DFT results

| formula | symmetry | case | theory | remark | calculated band gap [eV] | experiment |
|---|---|---|---|---|---|---|
| PdTe | F-43m | - | HSEsol | - | 0.00 | PdTe (P63/mmc): band gap = 0 eV (a metal, no gap) |
| CdSbO2Cl | C2/m | - | DFT-HSE06 | - | 3.15 | - |
| Gd3Ag3Si2Ge | P-62m | - | DFT-HSE06 | - | 0.00 | - |
| CuAgW2Nb4 | R-3m | - | HISS | - | 0.00 | - |
| RhCaBr6 | R-3 | - | optB86b-vdW | - | 0.00 | - |
| Cs2MoBr5I | I4mm | - | DFT-HSE06 | doubtful: the run may have ended in a false, metastable or unconverged electronic or spin state | 0.00 | - |
| Ca2V2Ni11Pd | I4/mmm | - | DFT-r2SCAN | - | 0.00 | - |
| Ni3PdIr3Fe7 | P4mm | - | HISS | - | 0.00 | - |
| MoW2SiC4 | P3m1 | (0001) in-plane biaxial strain of -3% | r²SCAN-L | - | 0.00 | - |
| PdCsO6Br | P312 | (11-20) in-plane biaxial strain of +0.75% | DFT-HSE06 | - | 3.23 | - |
| Mo7Ta | P4/mmm | uniaxially strained by -2.4% along [110] | MS-PBEl | - | 0.00 | - |
| BaRhSeO6 | P312 | on the lattice of BaRhTeO6 | DFT-PBEsol | - | 0.00 | - |